ordered Cd0.25Hg0.75S (P-43m)
functional: Stillinger-Weber (force field)
average volume per atom: 25.1 A^3/atom

ordered Si0.75Ge0.25 (P-4m2)
functional: PBEsol
average volume per atom: 20.8 A^3/atom

Ge2BiSbTe4Se (Cm)
functional: MACE-MPA-0 (machine-learned potential)
average volume per atom: 32.3 A^3/atom

ordered Hf0.5Zr0.5 (P-6m2)
functional: PBEsol
average volume per atom: 22.1 A^3/atom

C54-TiSi2
functional: PET-MAD-S 1.6 (machine-learned potential)
average volume per atom: 13.9 A^3/atom
lab value: volume 14.14 Å³/atom (diffraction)

alpha-quartz GeO2 (P3_121)
functional: MACE-MPA-0 (machine-learned potential)
average volume per atom: 14.4 A^3/atom
lab value: volume 13.54 Å³/atom (298 K, diffraction)

calcite CaCO3 (R-3c)
functional: PBE
average volume per atom: 12.7 A^3/atom
lab value: volume 12.25 Å³/atom (diffraction)

ordered AlP0.5As0.5 (R3m)
functional: PET-OMat-S+D3(BJ) (machine-learned potential)
average volume per atom: 21.5 A^3/atom

Ti2TaNbMo2Si12 (C2)
functional: PBEsol
average volume per atom: 13.8 A^3/atom

Ba2MgInSi2 (Pmm2)
functional: PBEsol
average volume per atom: 29.6 A^3/atom

Hf2ZrTiS8 (C2/m)
functional: PBE+D3(BJ)
average volume per atom: 20.8 A^3/atom

ordered Sn0.5Ge0.5Se (Pmc2_1)
functional: rVV10
average volume per atom: 27.0 A^3/atom

WGeSi (I4mm)
functional: PBE
average volume per atom: 14.5 A^3/atom

SrCaW2O8 (I-4)
functional: SevenNet-l3i5 (machine-learned potential)
average volume per atom: 14.5 A^3/atom

WC-type NbN
functional: r²SCAN+rVV10
average volume per atom: 10.8 A^3/atom
lab value: volume 10.44 Å³/atom (diffraction)

Zn2HfGeO6 (R3)
functional: PBE
average volume per atom: 10.8 A^3/atom